r²SCAN run on Ca2Pd3PtAs4 (space group P-4m2) finished: calculated E_gap = 0.00 eV
HSE run on scheelite-type holmium orthovanadate (remark: 4f levels left out) finished: calculated E_gap = 4.32 eV [measured: HoVO4 (I41/amd): band gap = 3.79 eV (optical absorption)]
HSE run on orthorhombic lithium manganese(III) oxide finished: calculated E_gap = 3.31 eV
HSE run on Ca2Ga2Sn2O9 (space group Pbcn) finished: calculated E_gap = 4.24 eV
HSE run on Pb4PoS3 (space group Amm2) finished: calculated E_gap = 0.71 eV
r²SCAN run on Ba2SrSi6 (space group P6/mmm) finished: calculated E_gap = 0.00 eV
HSE run on C13H18N2O7 (space group P1) finished: calculated E_gap = 4.94 eV
HSE run on Na4SnO4 (sodium orthostannate) (space group P-1) finished: calculated E_gap = 3.77 eV